{"compound": "MoCu2", "space_group": "I4/mmm, No. 139", "method": "HSE06 hybrid DFT", "V/N [Å^3/atom]": 13.0}
{"compound": "WC-type NbN", "system": "-1% biaxial strain in the (10-10) plane", "method": "r2SCAN meta-GGA", "V/N [Å^3/atom]": 10.7, "experiment": "unstrained NbN (P-6m2): volume = 10.44 Å³/atom (diffraction)"}
{"compound": "RbCdBiI6", "space_group": "P312, No. 149", "system": "at 3 GPa", "method": "PET-MAD-S 1.6 (machine-learned potential)", "V/N [Å^3/atom]": 39.8}
{"compound": "ceria (CeO2)", "method": "r2SCAN meta-GGA", "V/N [Å^3/atom]": 13.4, "experiment": "volume = 13.20 Å³/atom (diffraction)"}
{"compound": "Y3PtAg2", "space_group": "P4/mmm, No. 123", "method": "HISS", "V/N [Å^3/atom]": 23.2}
{"compound": "Na2TlPBr6", "space_group": "R-3", "method": "MACE-MPA-0 (machine-learned potential)", "V/N [Å^3/atom]": 34.7}
{"compound": "ZnO", "system": "+1% uniaxial strain along [1-100]", "method": "DFT (PBEsol)", "V/N [Å^3/atom]": 11.8, "experiment": "unstrained ZnO (P63mc): volume = 11.90 Å³/atom (293 K, diffraction)"}
{"compound": "K2NaTa3O9", "space_group": "P-3m1, No. 164", "method": "DFT-LDA", "V/N [Å^3/atom]": 12.3}
{"compound": "LuTaS4", "space_group": "C2/c, No. 15", "system": "+1% uniaxial strain along [001]", "method": "DFT (PBEsol)", "V/N [Å^3/atom]": 20.3}
{"compound": "Zr2S4Br3Cl", "space_group": "P1", "method": "BEEF-vdW", "V/N [Å^3/atom]": 28.2}
{"compound": "D03 Fe3Ga", "method": "r²SCAN+rVV10", "V/N [Å^3/atom]": 12.0, "experiment": "Fe3Ga (Pm-3m): volume = 12.67 Å³/atom (diffraction)"}
{"compound": "ScGa2AlN4", "space_group": "P-4m2", "system": "-3% biaxial strain in the (110) plane", "method": "DFT (PBEsol)", "V/N [Å^3/atom]": 11.5}
{"compound": "Cs2Mg2Si2O7", "space_group": "P-31m", "method": "r2SCAN meta-GGA", "V/N [Å^3/atom]": 12.9}
{"compound": "SnF4", "space_group": "I-43m", "method": "PBEsol+D3", "V/N [Å^3/atom]": 13.0, "experiment": "SnF4 (I4/mmm): volume = 13.01 Å³/atom (diffraction)"}
{"compound": "GaAl3N4", "space_group": "P3m1, No. 156", "system": "+2.4% uniaxial strain along [0001]", "method": "PET-MAD-S 1.6 (machine-learned potential)", "V/N [Å^3/atom]": 10.8}
{"compound": "TiPtS3Se", "space_group": "P3m1, No. 156", "system": "-1.6% biaxial strain in the (0001) plane", "method": "r²SCAN+D3(BJ)", "V/N [Å^3/atom]": 19.6}
{"compound": "Fe2Pt3Co", "space_group": "C2/m, No. 12", "method": "N12", "V/N [Å^3/atom]": 13.3}
{"compound": "Hf2ZrSnSe8", "space_group": "P3m1, No. 156", "method": "vdW-DF2", "V/N [Å^3/atom]": 28.7}
{"compound": "4H-Ge", "system": "-2.4% uniaxial strain along [11-20]", "method": "DFT-LDA", "V/N [Å^3/atom]": 22.3, "experiment": "unstrained Ge (Fd-3m): volume = 22.63 Å³/atom (298 K, diffraction)"}
{"compound": "BaCa3O4", "space_group": "Pm-3m, No. 221", "method": "DFT (PBEsol)", "V/N [Å^3/atom]": 15.9}
{"compound": "B19 TiAu", "system": "-1% biaxial strain in the (100) plane", "method": "r2SCAN meta-GGA", "V/N [Å^3/atom]": 16.6, "experiment": "unstrained TiAu (Pm-3m): volume = 17.23 Å³/atom (diffraction)"}
{"compound": "V3Mo3Sn2", "space_group": "R32, No. 155", "method": "r2SCAN meta-GGA", "V/N [Å^3/atom]": 15.7}
{"compound": "Mn2IrGe", "space_group": "P4/mmm, No. 123", "method": "MS-B86bl", "V/N [Å^3/atom]": 13.7}
{"compound": "Bi4Al3GaO12", "space_group": "P-1, No. 2", "method": "r2SCAN meta-GGA", "V/N [Å^3/atom]": 11.0}
{"compound": "In2BiSbSe4", "space_group": "P2/m", "method": "SOGGA", "V/N [Å^3/atom]": 26.2}
{"compound": "ZrNiAl-type HfRuP", "method": "PET-OMat-S (machine-learned potential)", "V/N [Å^3/atom]": 15.1}
{"compound": "MgZr3N", "space_group": "Pmmm, No. 47", "system": "-2.4% biaxial strain in the (100) plane", "method": "r2SCAN meta-GGA", "V/N [Å^3/atom]": 18.4}
{"compound": "CaMn2Bi2", "space_group": "P2_1/m, No. 11", "method": "DFT (PBEsol)", "remark": "not the ground state", "V/N [Å^3/atom]": 23.5}
{"compound": "BaSrCu2S2F2", "space_group": "P4mm", "method": "r²SCAN+D4", "V/N [Å^3/atom]": 17.7}
{"compound": "2H-SnS2", "method": "rev-vdW-DF2", "V/N [Å^3/atom]": 23.0}
{"compound": "K2RbSc3S6", "space_group": "Cm, No. 8", "method": "PET-MAD-S 1.6+D3(BJ) (machine-learned potential)", "V/N [Å^3/atom]": 23.2}
{"compound": "HfPdCuIn", "space_group": "F-43m, No. 216", "system": "+3% biaxial strain in the (110) plane", "method": "HSE06 hybrid DFT", "V/N [Å^3/atom]": 17.6}